DFT results

- Ga2TeS [P4/mmm, #123]: PBE formation energy -0.31 eV/atom
- AgCu3Cl4 [P-43m, #215]: GFN1-xTB (tight binding) shear modulus (Hill average) 10.11 GPa, Young's modulus (Hill average) 28.58 GPa, elastic constant C11 63.66 GPa, elastic constant C12 51.35 GPa, elastic constant C44 14.09 GPa
- Sn3Ge5 [P3m1, #156], -0.5% biaxial strain in the (0001) plane: PBEsol energy relative to the unstrained cell 0.654 meV/atom, mean in-plane stress, positive in tension -0.655 GPa
- MgNaAs [P4/nmm, #129], -2.25% biaxial strain in the (001) plane, other dimensions held: PBE0 calculated band gap 2.60 eV
- Nb2MoHf3N6 [P-3m1, #164]: MACE-MPA-0 (machine-learned potential) shear modulus (Hill average) 95.32 GPa, Young's modulus (Hill average) 255.2 GPa, elastic constant C11 399.4 GPa, elastic constant C12 201.2 GPa, elastic constant C13 214.2 GPa, elastic constant C33 322.7 GPa
- wurtzite InP [P63mc, #186]: LDA volume 24.7 Å³/atom; vs experiment: InP (F-43m): volume = 25.27 Å³/atom (diffraction)
- alpha-Rh2O3, +3% biaxial strain in the (0001) plane: r2SCAN+D3(BJ) volume 10.7 Å³/atom
- GaAlSbAs [Cm, #8]: PBEsol volume 25.9 Å³/atom
- LaZrNO2 [Pmma], at 10 GPa: PBEsol (remark: doubtful) hole mass (harmonic mean over directions) 0.583 m_e
- K2CuBiBr6 [Fm-3m]: PBE hole mass (harmonic mean over directions) 0.413 m_e
- LiNiAsO4 [Pnma]: PBE+U volume 11.0 Å³/atom
- LiVO3 [C2/c]: PBE+U net magnetic moment 0.00 μB/atom